Simulation summary

## beta-Ga2O3 (C2/m)
GW (G0W0 from HSE06) results
calculated band gap: 5.41 eV
observed: band gap = 4.6 eV (beta, monoclinic, powder, 300 K, diffuse reflectance)